First-principles data

According to GGA-PBEsol, In3AlS4 in I-42m has a volume of 23.2 A^3/atom. At the r²SCAN level, tetragonal WHf₂C₃ in No. 139 (remark: without LO-TO splitting) shows a highest optical phonon frequency at Γ of 694 cm^-1. At the DFT-LDA level, orthorhombic HfGeO₄ in No. 65 (+2% biaxial strain in the (001) plane) shows a directional harmonic mean hole mass ⟨1/m_h*⟩⁻¹ of 1.726 m_e, a ΔE vs. the undeformed cell of 10.51 meV atom⁻¹ and a half-trace of the in-plane stress tensor (compression negative) of 8.001 GPa. According to rev-vdW-DF2, tetragonal Ga₄NP₃ in No. 115 (+2.25% shear strain between [100] and [001]) has a directional harmonic mean hole mass ⟨1/m_h*⟩⁻¹ of 0.144 m_e. At the GGA-PBEsol level, rhombohedral Sn₂RbAs₃O₁₂ in No. 148 (on the lattice of RbSn2P3O12) shows a directional harmonic mean hole mass ⟨1/m_h*⟩⁻¹ of 2.518 m_e. According to PET-MAD-S 1.6+D3(BJ) (machine-learned potential), rhombohedral BiSbTe₃ in No. 160 (+0.75% uniaxial strain along [11-20]) has a volume of 34.0 A^3/atom. At the GGA-PBEsol level, monoclinic InSc₅N₆ in No. 12 (+2% biaxial strain in the (001) plane) shows an a-axis lattice constant of 16.81 Å, a lattice parameter b of 3.251 Å, a lattice constant c of 5.469 Å, a ρ of 5.012 g cm⁻³, a mean nearest-neighbour distance of 2.213 Å and a distance from scandium to the closest atom in its first coordination shell of 2.180 Å. According to HSE06@PBE, tetragonal Al₂AsSb in No. 115 (P222 order) has a calculated E_g of 1.32 eV. According to GGA-PBE, orthorhombic GaInS₂ in No. 23 (remark: doubtful: the gap is so narrow that the bands may be inverted) has a CBM effective mass of 0.36 m_e. At the PBE+U level, hexagonal MnLa₄O₇ in No. 186 shows a volume of 16.2 A^3/atom. According to GGA-PBE, AlNb₂C MAX phase in No. 194 has a volume of 14.6 A^3/atom. At the revPBE level, orthorhombic NiPt₂Fe in No. 47 shows a density of states within about 0.2 eV of the Fermi energy of 1.037 states/eV per atom, an average electron speed at the Fermi level of 3.069 10⁵ m/s, a spin polarization around the Fermi energy of -49.41 % and a largest single-site spin moment (m_max) of 3.111 μ_B. According to optB88-vdW, orthorhombic Ti₂NbHfO₈ in No. 47 (-2.4% biaxial strain in the (001) plane) has a density of states within about 0.4 eV of the Fermi energy of 0.381 states/eV per atom. At the r²SCAN level, wurtzite BP in No. 186 shows a volume of 11.7 A^3/atom. When BP (F-43m) is measured, the volume is 11.68 Å³/atom (diffraction). At the HSE level, HfCrN2 in P-6m2 (on the lattice of HfTiN2) shows a calculated E_g of 0.00 eV. At the MACE-MPA-0 (machine-learned potential) level, B2 AlIr in No. 221 (-3% uniaxial strain along [111]) shows a ΔE vs. the undeformed cell of 15.09 meV atom⁻¹ and a uniaxial stress (tension positive) of -12.44 GPa.